{"formula": "Ge2O6Sn", "sg": "C2/c, #15", "case": "start: r²SCAN", "xc": "GW (G₀W₀@r²SCAN)", "calculated band gap E_g [eV]": 5.16}
{"formula": "K2Ni2TeO6", "sg": "C2/m", "xc": "r²SCAN+U", "calculated band gap E_g [eV]": 3.15}
{"formula": "Ba2SiTe2S2", "sg": "P-1", "xc": "r²SCAN+rVV10", "calculated band gap E_g [eV]": 2.08}
{"formula": "Ba15CdF24O4", "sg": "Cm, #8", "xc": "r2SCAN", "calculated band gap E_g [eV]": 3.68}
{"formula": "Cd12Zn3NiTe16", "sg": "Fmm2", "xc": "HSE06", "calculated band gap E_g [eV]": 1.40}
{"formula": "HfN4Y4", "sg": "R-3m, #166", "xc": "r2SCAN", "calculated band gap E_g [eV]": 0.00}
{"formula": "AgP2Se6V", "sg": "P1, #1", "xc": "HSE06", "calculated band gap E_g [eV]": 1.53}
{"formula": "Ca2O7SrTi2", "sg": "Cmc21, #36", "xc": "HSE06", "calculated band gap E_g [eV]": 3.71}
{"formula": "CdN4Zr6", "sg": "Cmcm, #63", "xc": "PBEsol", "calculated band gap E_g [eV]": 0.00}
{"formula": "HPSr", "sg": "R3m, #160", "case": "start: r²SCAN", "xc": "GW (G₀W₀@r²SCAN)", "calculated band gap E_g [eV]": 2.14}
{"formula": "O3RuY", "sg": "Pnma, #62", "observed": "band gap = 0.07 eV (temperature dependence of resistivity)", "xc": "HSE06", "calculated band gap E_g [eV]": 1.78}
{"formula": "O3Rb2Ti", "sg": "Cmcm, #63", "xc": "HSE06", "calculated band gap E_g [eV]": 5.23}
{"formula": "Al16C8TeS7", "sg": "I-4", "xc": "DD-RSH-CAM with spin-orbit coupling", "calculated band gap E_g [eV]": 2.25}
{"formula": "GeLiNO", "sg": "Pca21, #29", "xc": "HSE06", "calculated band gap E_g [eV]": 5.12}
{"formula": "Mg2Cd3TeS4", "sg": "I-4m2", "xc": "HSE06", "calculated band gap E_g [eV]": 1.77}
{"formula": "CuDyOSe", "sg": "P4/nmm, #129", "xc": "r2SCAN", "remark": "4f levels left out", "calculated band gap E_g [eV]": 1.73}